BaPdO3 (space group P6_322, hexagonal) by SevenNet-l3i5 (machine-learned potential) (remark: without LO-TO splitting) → highest optical phonon frequency at Γ 552 1/cm
Li2PtO3 (space group C2/m, monoclinic) by r²SCAN+D3(BJ) (remark: without LO-TO splitting) → highest optical phonon frequency at Γ 615 1/cm
Zr6Ta3Ir2Rh (space group Cmmm, orthorhombic), biaxial ε∥ = +0.75%, (100) plane by PET-OMAD-S (machine-learned potential) (remark: without LO-TO splitting) → highest optical phonon frequency at Γ 206 1/cm
PdTe2 (space group Pnnm, orthorhombic) by PET-OMat-S (machine-learned potential) (remark: without LO-TO splitting) → highest optical phonon frequency at Γ 156 1/cm
InGa2Al3Sb6 (space group Pmm2, orthorhombic) by PET-OMAD-S (machine-learned potential) (remark: without LO-TO splitting) → highest optical phonon frequency at Γ 324 1/cm
Cs2KNaOI2 (space group Immm), +2.4% biaxial strain in the (001) plane, other dimensions held by GGA-PBEsol (remark: without LO-TO splitting) → highest optical phonon frequency at Γ 276 1/cm
MoAs (space group P-6m2, hexagonal), in the MoP lattice by LDA (remark: without LO-TO splitting) → highest optical phonon frequency at Γ 381 1/cm
L12 MnNi3, +2% axial strain along [110] at fixed cross-section by PET-OMat-S (machine-learned potential) (remark: without LO-TO splitting) → highest optical phonon frequency at Γ 277 1/cm
ordered BeMgSe0.5Te1.5 (space group P-4m2, tetragonal) by MACE-MPA-0+D3(BJ) (machine-learned potential) (remark: without LO-TO splitting) → highest optical phonon frequency at Γ 485 1/cm
Cs2NaCdF6 (space group Fm-3m, cubic), +3.6% (001) biaxial strain, out-of-plane dimension fixed by r²SCAN (remark: without LO-TO splitting) → highest optical phonon frequency at Γ 381 1/cm
SiP (space group C2/m, monoclinic), +3% strain applied along the [010] axis by rVV10 (remark: without LO-TO splitting) → highest optical phonon frequency at Γ 520 1/cm [measured: unstrained SiP (Cmc21): highest zone-centre phonon 554 cm⁻¹ (polarised Raman)]
ordered Cd0.6Zn0.4Te (space group R3m, rhombohedral), -1.5% strain applied along the [11-20] axis by PET-OMat-S (machine-learned potential) (remark: without LO-TO splitting) → highest optical phonon frequency at Γ 177 1/cm